Computed values

compound, symmetry, measured, theory, remark, result
ScInN2, "P4/mmm, #123", -, PET-MAD-S 1.6 (machine-learned potential), -, c44 134.7 GPa; Poisson's ratio (Voigt–Reuss–Hill average) 0.236; aggregate compressional wave velocity V_P 7.469 km s⁻¹; S-wave velocity of the polycrystalline material 4.390 km s⁻¹; Debye temperature derived from elastic moduli 633.1 K
In4GaAs2Sb3, "R3m, #160", -, MACE-MPA-0 (machine-learned potential), -, c44 16.57 GPa; Poisson's ratio (Voigt–Reuss–Hill average) 0.313; Vickers hardness (empirical model) 2.937 GPa; aggregate compressional wave velocity V_P 3.647 km s⁻¹; S-wave velocity of the polycrystalline material 1.903 km s⁻¹; Debye temperature derived from elastic moduli 199.1 K
In2TeSe, "R3m, #160", -, MACE-MPA-0+D3(BJ) (machine-learned potential), -, c44 7.25 GPa
In2PSb, "R3m, #160", -, PET-OMat-S (machine-learned potential), -, c44 16.96 GPa
PdCoOSe, "R3m, #160", -, MACE-MPA-0 (machine-learned potential), doubtful: it relaxed to a cell whose proportions differ from the given one's by over 8%, c44 20.04 GPa
CdI2-type MgI2, P-3m1, -, PET-OMAD-S+D3(BJ) (machine-learned potential), -, c44 8.82 GPa; Poisson's ratio (Voigt–Reuss–Hill average) 0.258
LiScNCl, "R3m, #160", -, PBEsol, -, c44 20.63 GPa; Poisson's ratio (Voigt–Reuss–Hill average) 0.266; aggregate compressional wave velocity V_P 6.409 km s⁻¹; S-wave velocity of the polycrystalline material 3.619 km s⁻¹; Debye temperature derived from elastic moduli 499.9 K
Ru7Rh3, "P3m1, #156", -, MACE-MPA-0 (machine-learned potential), -, c44 152.5 GPa
Mg4InSb, R-3m, -, MACE-MPA-0 (machine-learned potential), -, c44 14.68 GPa; Poisson's ratio (Voigt–Reuss–Hill average) 0.335; aggregate compressional wave velocity V_P 4.096 km s⁻¹; S-wave velocity of the polycrystalline material 2.042 km s⁻¹; Debye temperature derived from elastic moduli 229.1 K
AgAuCd2Sb2, "R3m, #160", -, MACE-MPA-0 (machine-learned potential), -, c44 11.19 GPa; Poisson's ratio (Voigt–Reuss–Hill average) 0.426; aggregate compressional wave velocity V_P 2.963 km s⁻¹; S-wave velocity of the polycrystalline material 1.066 km s⁻¹; Debye temperature derived from elastic moduli 123.8 K
TaSiC2, "P3m1, #156", -, SevenNet-0 (machine-learned potential), -, c44 57.95 GPa; Poisson's ratio (Voigt–Reuss–Hill average) 0.346
YNbN2S, "P-6m2, #187", -, PET-OMat-S (machine-learned potential), -, c44 49.56 GPa
Pb4SnSe5, I4/mmm, -, PET-MAD-S 1.6 (machine-learned potential), -, c44 12.81 GPa; Poisson's ratio (Voigt–Reuss–Hill average) 0.294; aggregate compressional wave velocity V_P 3.197 km s⁻¹; S-wave velocity of the polycrystalline material 1.726 km s⁻¹; Debye temperature derived from elastic moduli 186.3 K
MgZnO2, P-4m2, -, MACE-MPA-0 (machine-learned potential), -, c44 70.34 GPa
aluminium nitride, "P-6m2, #187", -, r²SCAN+rVV10, -, c44 37.66 GPa
TaWS2Se2, "P-6m2, #187", -, PBE+D3(BJ), -, c44 15.84 GPa; Poisson's ratio (Voigt–Reuss–Hill average) 0.233
HfZrGe2O8, "I-4, #82", -, MACE-MPA-0+D3(BJ) (machine-learned potential), -, c44 77.63 GPa; Poisson's ratio (Voigt–Reuss–Hill average) 0.312; aggregate compressional wave velocity V_P 6.965 km s⁻¹; S-wave velocity of the polycrystalline material 3.642 km s⁻¹; Debye temperature derived from elastic moduli 553.1 K
BeGeAs2, "R3m, #160", -, PET-MAD-S 1.6 (machine-learned potential), -, c44 44.14 GPa
Cd3HgS3Se, "P3m1, #156", -, PET-OMat-S+D3(BJ) (machine-learned potential), -, c44 12.77 GPa; Poisson's ratio (Voigt–Reuss–Hill average) 0.377
Hf2ZrS5Se, P3m1, -, MACE-MPA-0+D3(BJ) (machine-learned potential), -, c44 7.32 GPa; Poisson's ratio (Voigt–Reuss–Hill average) 0.259
HgZnSe2, "P63mc, #186", -, Stillinger-Weber (force field), -, c44 17.42 GPa; Poisson's ratio (Voigt–Reuss–Hill average) 0.331; aggregate compressional wave velocity V_P 3.573 km s⁻¹; S-wave velocity of the polycrystalline material 1.798 km s⁻¹; Debye temperature derived from elastic moduli 204.5 K
WMoAl10, "P312, #149", -, PET-OMat-S (machine-learned potential), -, c44 111.0 GPa; Poisson's ratio (Voigt–Reuss–Hill average) 0.214
ScAl2InO6, "R3, #146", -, PBEsol, -, c44 97.69 GPa; highest Γ-point phonon frequency of the simulation cell 686.2 1/cm; excess enthalpy over a mechanical mixture of R3 ScIn3O6 and R3 ScAl3O6 8.640 meV per atom; Poisson's ratio (Voigt–Reuss–Hill average) 0.269; aggregate compressional wave velocity V_P 7.896 km s⁻¹; S-wave velocity of the polycrystalline material 4.441 km s⁻¹
lithium gallium ditelluride, "R3m, #160", -, PET-OMat-S (machine-learned potential), -, c44 6.84 GPa
Li4TaBiNbVO12, "R3, #146", -, MACE-MPA-0 (machine-learned potential), -, c44 36.64 GPa; highest Γ-point phonon frequency of the simulation cell 859.3 1/cm; excess enthalpy over a mechanical mixture of R3 Li4TaBiNb2O12 and R3 Li4TaBiV2O12 11.37 meV per atom; Poisson's ratio (Voigt–Reuss–Hill average) 0.312; aggregate compressional wave velocity V_P 5.242 km s⁻¹; S-wave velocity of the polycrystalline material 2.740 km s⁻¹
ZrWN2, "P-6, #174", -, PET-OMat-S (machine-learned potential), -, c44 154.2 GPa; highest Γ-point phonon frequency of the simulation cell 651.8 1/cm; Poisson's ratio (Voigt–Reuss–Hill average) 0.277; aggregate compressional wave velocity V_P 6.652 km s⁻¹; S-wave velocity of the polycrystalline material 3.696 km s⁻¹; Debye temperature derived from elastic moduli 535.6 K
Ga4PAs2Sb, "P-42m, #111", -, PBE, -, c44 47.28 GPa; Poisson's ratio (Voigt–Reuss–Hill average) 0.233; Vickers hardness (empirical model) 5.718 GPa; aggregate compressional wave velocity V_P 4.698 km s⁻¹; S-wave velocity of the polycrystalline material 2.772 km s⁻¹; Debye temperature derived from elastic moduli 314.9 K
Sc2InN3, "I4/mmm, #139", -, MACE-MPA-0 (machine-learned potential), -, c44 131.2 GPa
In2AlAs2Sb, "P3m1, #156", -, PBEsol, -, c44 22.78 GPa; Poisson's ratio (Voigt–Reuss–Hill average) 0.294; Vickers hardness (empirical model) 3.900 GPa; aggregate compressional wave velocity V_P 4.160 km s⁻¹; S-wave velocity of the polycrystalline material 2.247 km s⁻¹; Debye temperature derived from elastic moduli 244.2 K
LiNbO3-type magnesium titanium trioxide, "R3c, #161", "MgTiO3 (R-3): Debye temperature 687 K (from elastic constants, from the density and sound velocities measured by Liebermann); MgTiO3 (ilmenite structure, R-3): longitudinal speed of sound 8.38 km/s (polycrystal), transverse speed of sound 4.49 km/s (polycrystal)", MACE-MPA-0 (machine-learned potential), -, c44 63.31 GPa; highest Γ-point phonon frequency of the simulation cell 786.6 1/cm; Poisson's ratio (Voigt–Reuss–Hill average) 0.290; aggregate compressional wave velocity V_P 8.244 km s⁻¹; S-wave velocity of the polycrystalline material 4.483 km s⁻¹; Debye temperature derived from elastic moduli 677.9 K
CoCu, "P63/mmc, #194", -, MEAM (force field), -, c44 51.15 GPa; Poisson's ratio (Voigt–Reuss–Hill average) 0.356; aggregate compressional wave velocity V_P 5.660 km s⁻¹; S-wave velocity of the polycrystalline material 2.673 km s⁻¹; Debye temperature derived from elastic moduli 395.5 K
HfZrGeSiO8, "I-4, #82", -, MACE-MPA-0 (machine-learned potential), -, c44 72.99 GPa; highest Γ-point phonon frequency of the simulation cell 795.6 1/cm; excess enthalpy over a mechanical mixture of I-4 Zr2GeSiO8 and I-4 Hf2GeSiO8 1.825 meV per atom; Poisson's ratio (Voigt–Reuss–Hill average) 0.317; aggregate compressional wave velocity V_P 7.135 km s⁻¹; S-wave velocity of the polycrystalline material 3.696 km s⁻¹